Computed values

* CdSnO2 (space group P4/nmm): PBE+D3(BJ) a-axis lattice constant 4.053 Å, c 7.904 Å, density 6.729 g/cm3, mean distance to the closest neighbouring atom 2.241 Å
* hcp Mg (space group P6_3/mmc): r2SCAN V/N 22.4 Å³/atom [experiment: volume = 23.24 Å³/atom (diffraction)]
* hexagonal close-packed Pd: PW91 (remark: without LO-TO splitting) top zone-centre optical mode 214 cm-1
* ordered Ga0.8Al0.2Sb (space group I-4): PBEsol direction-averaged hole mass m_h (harmonic mean) 0.050 mₑ
* SbFeSe3 (space group R3), -1.6% axial strain in the [11-20] direction: PBEsol magnetic moment 0.00 μ_B/atom
* ZnS (space group P63mc), at 12 GPa, started as wurtzite: PBEsol V/N 17.1 Å³/atom [experiment: ZnS (P63mc) at ambient pressure: volume = 19.81 Å³/atom (diffraction)]
* α-quartz SiO2 (space group P3221), +1% biaxial strain in the (0001) plane: Tersoff (force field) E_strained − E_unstrained 0.885 meV/atom, mean in-plane stress (negative in compression) 1.043 GPa
* MnS (space group P6_3/mmc): LDA (VWN) magnetic moment 0.00 μ_B/atom